First-principles data

| Compound | Symmetry | System | Theory | Remark | Result | expt. |
|---|---|---|---|---|---|---|
| NiSnSe | P2_13, No. 198 | - | DFT (PBE) | - | mean atomic volume 19.0 Å³ per atom | - |
| WMo5C6 | Amm2, No. 38 | -0.5% [001] uniaxial strain | DFT (PBEsol) | - | computed energy gap 0.00 eV | - |
| ordered W0.5Mo0.5Se2 | Pmmn, No. 59 | +1% (010) biaxial strain | PET-OMat-S+D3(BJ) (machine-learned potential) | - | ΔE vs. the undeformed cell 2.618 meV atom⁻¹; mean in-plane normal stress in the tension-positive convention 2.046 GPa | - |
| NaScPd6O8 | Pm-3, No. 200 | - | SevenNet-l3i5 (machine-learned potential) | without LO-TO splitting | ω_max(Γ) 491 cm⁻¹ | - |
| Zn3SSe2 | P-3m1 | at 3 GPa | DFT (PBEsol) | - | density of states N(E) averaged over approximately EF ± 0.2 eV 0.229 states/eV per atom | - |
| alpha-Ga4GeO8 | - | - | PBE0@PBE | - | computed min. direct gap 4.839 eV | - |
| CsRbMg2Cl6 | P-6m2, No. 187 | - | DFT (PBE) | - | formation energy per atom -1.98 eV per atom | - |
| FeSi-type CoSi | - | cell parameters taken from CoGe | PET-OMat-S (machine-learned potential) | without LO-TO splitting | ω_max(Γ) 363 cm⁻¹ | unstrained CoSi (B20 cubic, P213): highest zone-centre phonon = 423.4 cm⁻¹ (single crystal, 40 K, inelastic neutron scattering) |